1. wurtzite MgO in P63mc, (11-20) surface, 8.3 Å film: HSE06@PBE calculated lowest direct bandgap 4.685 eV; vs measured: bulk MgO (rocksalt, Fm-3m): band gap 7.5 eV (direct)
2. ordered In$_{0.8}$Ga$_{0.2}$Bi in I$\bar{4}$m2, (100) surface plane, 4.8 Å thick layer: DFT-r2SCAN calculated lowest direct bandgap 0.703 eV
3. HfO2 in Pca21, (010) surface, 10.1 Å film: DFT (LDA) calculated lowest direct bandgap 3.413 eV; vs measured: bulk HfO2 (monoclinic, P21/c): smallest direct gap 5.61 eV (powder, 300 K, diffuse reflectance)
4. ordered WS$_{1.5}$Te$_{0.5}$ in Pmn2$_1$: HSE06@PBE calculated lowest direct bandgap 1.621 eV
5. Rb2ClBr in P4/mmm, (110) surface, 14.5 Å film: DFT-PBE calculated lowest direct bandgap 3.870 eV
6. TlSe in I4/mcm, (101) surface plane, 7.8 Å thick layer: DFT-PBE calculated lowest direct bandgap 0.744 eV; vs measured: bulk TlSe (I4/mcm): smallest direct gap 1.05 eV (along c, polarised optical measurement)
7. ZnWO$_4$ in P2/c, (010) surface plane, 11.6 Å thick layer: HSE06@PBE calculated lowest direct bandgap 4.898 eV
8. PtS$_2$ in P$\bar{3}$m1, atomically thin sheet, 4L: DFT-PBEsol calculated lowest direct bandgap 0.982 eV
9. In2Ga2AlAs5 in R3m, (11-20) surface, 6.3 Å film: DFT (LDA) calculated lowest direct bandgap 0.649 eV
10. AgSO$_3$F in C2/m: HSE06@PBE calculated lowest direct bandgap 4.629 eV
11. HfMoN$_2$ in P$\bar{6}$m2, (11$\bar{2}$0) surface plane, 4.5 Å thick layer: DFT-r2SCAN (remark: doubtful: the gap is so narrow that the bands may be crossed or inverted) calculated lowest direct bandgap 0.425 eV
12. AlPO4 in I-4, (100) surface, 7.6 Å film: DFT-PBEsol calculated lowest direct bandgap 3.718 eV
13. SnGeS$_2$Se$_2$ in Cm, atomically thin sheet, 1 monolayer: PBE+D3(BJ) calculated lowest direct bandgap 0.415 eV
14. ordered In$_{0.5}$Ga$_{0.5}$Se in R3m: PBEsol+D3(BJ) calculated lowest direct bandgap 0.253 eV
15. Ga2PAs in Pmn21, (100) surface, 3.9 Å film: HSE06@PBE calculated lowest direct bandgap 2.452 eV; vs measured: GaP0.5As0.5 (alloy, F-43m): smallest direct gap 2.04 eV (polycrystal, 1e+17 carriers per cm³, 300 K, electroreflectance)
16. Cs$_2$RbI$_3$ in I4/mmm, (110) surface plane, 7.5 Å thick layer: PBE+D3 calculated lowest direct bandgap 3.845 eV
17. alpha-CsCl, (110) surface plane, 8.6 Å thick layer: HSE06@PBE calculated lowest direct bandgap 5.557 eV; vs measured: bulk CsCl (Pm-3m): band gap 8.3 eV
18. InGa2Al2P5 in R3m: DFT-PBEsol calculated lowest direct bandgap 1.158 eV
19. ordered Cd$_{0.5}$Zn$_{0.5}$Se in R3m, (11$\bar{2}$0) surface plane, 6.2 Å thick layer: HSE06@PBE calculated lowest direct bandgap 2.544 eV; vs measured: bulk Cd0.5Zn0.5Se (alloy, F-43m): band gap 2.1 eV (experimental value quoted from Adachi's 2009 compilation)
20. GaAlSbAs in R3m, (11$\bar{2}$0) surface plane, 8.3 Å thick layer: HSEsol calculated lowest direct bandgap 1.727 eV
21. Sc2InN3 in I4/mmm, (110) surface, 6.7 Å film: DFT (LDA) calculated lowest direct bandgap 1.365 eV
22. MgZn$_2$S$_2$Se in I$\bar{4}$m2, (100) surface plane, 6.0 Å thick layer: HSE06@PBE calculated lowest direct bandgap 3.164 eV
23. Mg3ZnO4 in C2/m, (010) surface, 7.5 Å film: HSE06@PBE calculated lowest direct bandgap 3.035 eV
24. Sc$_2$O$_3$ in P$\bar{3}$m1, (0001) surface plane, 16.6 Å thick layer: PW91 calculated lowest direct bandgap 4.048 eV; vs measured: bulk Sc2O3 (cubic, Ia-3): band gap 6.0 eV
25. beta-Sn3N4 in P63/m, (0001) surface, 8.6 Å film: DFT-PBEsol (remark: doubtful: the gap is so narrow that the bands may be crossed or inverted) calculated lowest direct bandgap 0.049 eV; vs measured: bulk Sn3N4 (γ, spinel, Fd-3m): band gap 1.55 eV
26. BN in P-6m2, sheet, 1 layer: HSE06@PBE calculated lowest direct bandgap 6.126 eV; vs measured: BN (hexagonal (h-BN), P63/mmc): smallest direct gap 6.45 eV (film, doped, 300 K, photocurrent excitation spectroscopy)
27. Ga$_2$Al$_3$P$_2$As$_3$ in Cm: PBE+D3 calculated lowest direct bandgap 1.776 eV
28. ordered ZrSe$_{1.5}$S$_{0.5}$ in Cm, atomically thin sheet, 2L: optB86b-vdW calculated lowest direct bandgap 0.379 eV
29. alpha-Ge: DFT-r2SCAN calculated lowest direct bandgap 0.363 eV
30. HfSn$_3$Se$_8$ in P$\bar{3}$m1, atomically thin sheet, 3L: r2SCAN+rVV10 calculated lowest direct bandgap 0.619 eV
31. chalcopyrite CuInSe$_2$ in I$\bar{4}$2d, (110) surface plane, 4.1 Å thick layer: DFT-HSE06 calculated lowest direct bandgap 2.152 eV; vs measured: bulk CuInSe2 (chalcopyrite, I-42d): band gap 1.02 eV (approximate)
32. rock salt PbSe: revPBE calculated lowest direct bandgap 0.440 eV; vs measured: smallest direct gap 0.29 eV (rocksalt, 300 K, direct)